How well do first-principles methods describe AgInO2 (R-3m)?

Volume
- calculated, GGA-PBE: 13.83 Å³/atom
- calculated, MACE-MPA-0 (machine-learned potential): 13.94 Å³/atom
- calculated, DFT-LDA: 12.66 Å³/atom
- experiment: 14.63 Å³/atom (diffraction)